crystal, symmetry, system, theory, remark, B0 [GPa], measured
rhombohedral CsPtF6, R-3m, -, PET-MAD-S 1.6 (machine-learned potential), -, 18, -
InPS2Se2, P1, -, PET-OMat-S (machine-learned potential), -, 13, -
ScAgAlSn, Pmmm, -, HSE06, -, 83, -
Ni2PtAl3, P3m1, -, MACE-MPA-0 (machine-learned potential), -, 139, -
rhombohedral FePdF6, R-3, -, SevenNet-l3i5 (machine-learned potential), -, 18, -
trigonal Al3P2As, P3m1, -, PET-MAD-S 1.6 (machine-learned potential), -, 75, -
rhombohedral Cd3ZnS2Te2, R3m, -, r²SCAN, -, 51, -
cubic Cu3Mg, Pm-3m, using the Cu3Ag cell parameters, optB86b-vdW, -, 106, -
orthorhombic MgHf4N5, Immm, -, PET-MAD-S 1.6 (machine-learned potential), -, 230, -
monoclinic Sc4TiAsTe2, P2/m, -, r²SCAN, not the ground state, 59, -
ZrTl2Ga, I4/mmm, -, PET-OMat-S (machine-learned potential), -, 70, -
cubic SrIn, Pm-3m, -, r²SCAN, -, 30, -
HfZrMo2Si2, Pmn21, -, PET-MAD-S 1.6 (machine-learned potential), -, 158, -
cubic FeIn4, Im-3m, -, PBEsol, -, 70, -
tetragonal HfTiZr4In4, P4/m, -, PBEsol, -, 107, -
monoclinic IrNiAg3Ru2, Cm, -, SevenNet-l3i5 (machine-learned potential), -, 163, -
tetragonal HfZrTi2V2Ru2, P-4m2, -, PBEsol, not the ground state, 150, -
trigonal Ni7Pd2, P-31m, -, MACE-MPA-0 (machine-learned potential), -, 194, -
cubic La3RuSn, Pm-3m, -, optPBE-vdW, -, 52, -
hexagonal ZrAgIn, P-62m, -, PET-MAD-S 1.6 (machine-learned potential), -, 94, -
rhombohedral tin sesquiselenide, R-3m, -, rVV10, -, 41, -
orthorhombic YCu, Cmcm, using the YAu cell parameters, PET-OMat-S (machine-learned potential), -, 41, "unstrained YCu (Pm-3m): bulk modulus = 70.5 GPa (single crystal, from single-crystal elastic constants)"
Pd2Ge3, P63/mmc, -, HSE06, -, 116, -
cubic TaIrCoZn, F-43m, -, PET-OMat-S (machine-learned potential), -, 213, -
In7As4Sb3, R3, -, r²SCAN, -, 50, -
Sc6ZrNb, Pmm2, -, MACE-MPA-0 (machine-learned potential), -, 67, -
cubic NbPt7, Fm-3m, -, MACE-MPA-0 (machine-learned potential), -, 253, -
hexagonal CaAgSb, P-6m2, -, PBEsol, -, 50, -
tetragonal dihafnium silicide, I4/mcm, -, SevenNet-0 (machine-learned potential), -, 147, -
Hf3Ti3CoSb2, P-62m, -, PBEsol, -, 133, -
hexagonal CaTl2Bi2, P63/mmc, -, PBEsol, -, 30, -
rhombohedral RbZnSeH, R-3m, -, PET-OMAD-S (machine-learned potential), -, 32, -